{"formula": "cubic LaCoO3", "xc": "HLE17", "density of states within about 0.2 eV of the Fermi level [states/eV per atom]": 0.901, "spin polarisation near the Fermi level [%]": -80.79}
{"formula": "Al2Ga2N3As", "sg": "No. 156", "case": "-3.6% uniaxial strain along [0001]", "xc": "r2SCAN meta-GGA", "volume [Å³ per atom]": 13}
{"formula": "Ti5RuFe4", "sg": "No. 123", "xc": "SevenNet-0 (machine-learned potential)", "shear modulus (Hill average) [GPa]": 29.89, "Young's modulus (Hill average) [GPa]": 84.94, "elastic constant C11 [GPa]": 273.7, "elastic constant C12 [GPa]": 137.6, "elastic constant C13 [GPa]": 139.6, "elastic constant C33 [GPa]": 237.7}
{"formula": "monoclinic Ag2CO3", "case": "-1.5% uniaxial strain along [100]", "xc": "r2SCAN meta-GGA", "volume [Å³ per atom]": 12, "experiment": "unstrained Ag2CO3 (P21/m): volume 12.57 Å³/atom (diffraction)"}
{"formula": "LaRu4Sb12", "sg": "Im-3", "case": "+0.75% uniaxial strain along [001]", "xc": "r2SCAN meta-GGA", "calculated band gap [eV]": 0.0, "experiment": "unstrained LaRu4Sb12 (Im-3): band gap 0 eV (a metal, no gap)"}
{"formula": "TiTa2VS8", "sg": "No. 10", "xc": "r2SCAN+D3(BJ)-ATM", "density of states within about 0.4 eV of the Fermi level [states/eV per atom]": 0.413, "spin polarisation near the Fermi level [%]": 32.69, "largest spin moment on one atom [μB]": 1.595}
{"formula": "Ba2CaTaO6", "sg": "No. 12", "case": "-1% biaxial strain in the (001) plane", "xc": "r2SCAN meta-GGA", "longest distance from Ta to its first shell of neighbours [Å]": 1.989, "strain normal to the (001) plane [%]": 0.947}
{"formula": "HfNb4", "sg": "C2/m", "xc": "HSE06 hybrid DFT", "calculated band gap [eV]": 0.0}
{"formula": "C10H10Fe", "sg": "No. 14", "case": "at 1 GPa", "xc": "rVV10", "volume [Å³ per atom]": 8}
{"formula": "Fe2CoPd9", "sg": "No. 123", "case": "+4.5% shear strain between [001] and [100]", "xc": "EAM (force field)", "energy relative to the unstrained cell [meV/atom]": 7.649, "shear stress [GPa]": 3.882}
{"formula": "Sr2GeO2S2", "sg": "No. 12", "xc": "r2SCAN meta-GGA", "remark": "doubtful", "hole mass (harmonic mean over directions) [m_e]": 1.160}
{"formula": "Ba3As2S8", "sg": "No. 164", "case": "+1.5% biaxial strain in the (0001) plane", "xc": "r2SCAN meta-GGA", "strain normal to the (0001) plane [%]": -0.460}